DFT results

* Mg3SbN (space group P-3m1): HSE06 hybrid DFT calculated direct gap E_g^dir 1.37 eV, calculated energy gap including spin-orbit interaction 1.04 eV [observed: Mg3SbN (Pm-3m): smallest direct gap 1.3 eV (film, 295 K, optical absorption onset)]
* francium manganese chloride (Fr4MnCl6) (space group I4/mmm), (110) surface plane, spin-unpolarized: r2SCAN+U+rVV10 surface energy γ 0.22 J/m2
* niobium cobalt arsenide (NbCoAs2) (space group Pnma): r2SCAN+rVV10 maximum on-site magnetic moment 0.16 Bohr magnetons, saturation magnetization 0.03 T, abs((N_↑ − N_↓)/(N_↑ + N_↓)) at E_F 5 %
* Fe6PdCuAl8 (space group P4/mmm): r2SCAN meta-GGA density ρ 5.92 g/cm³, decomposition energy (negative if stable) 25 meV per atom, total DOS at the Fermi energy 0.32 per eV per atom
* GaRuNbO6 (space group P21/c): r2SCAN meta-GGA maximum on-site magnetic moment 1.05 Bohr magnetons, saturation magnetization 0.00 T
* intermetallic CaAu (space group Cmcm): r2SCAN meta-GGA mean atomic volume 25.2 Å³/atom
* manganese iron boride (Mn3FeB16) (space group P2/m): r2SCAN meta-GGA enthalpy of formation -0.20 eV atom⁻¹
* ruthenium niobium oxide (RuNb2O5) (space group Cmcm): r2SCAN meta-GGA calculated band gap 0.00 eV
* cobalt beryllium germanide (Co2Be9Ge) (space group P-4m2): r2SCAN meta-GGA magnetization M 0.00 Bohr magnetons per atom
* Ta2Cr2C3 (space group R-3m): r2SCAN meta-GGA enthalpy of formation -0.37 eV atom⁻¹
* gallium iridium oxide (Ga2IrO5) (space group C2/c): r2SCAN meta-GGA mean atomic volume 10.0 Å³/atom
* intermetallic Cr8Ru16CuAl7 (space group Fm-3m): r2SCAN meta-GGA (remark: the magnetic order is undecided) magnetization M 0.02 Bohr magnetons per atom
* GdNbSiN4 (space group C2/c): r2SCAN meta-GGA density ρ 5.77 g/cm³, decomposition energy (negative if stable) 78 meV per atom, cohesive energy E_c 6.25 eV atom⁻¹
* MgCo2Si4O10F2 (space group C2/m): r2SCAN+U+rVV10 mean atomic volume 11.7 Å³/atom
* NbV2C (space group Cmcm), (130) surface: r2SCAN meta-GGA surface energy γ 3.02 J/m2
* defect chalcopyrite ZnGa2Se4, (100) surface plane: r2SCAN meta-GGA surface energy γ 0.51 J/m2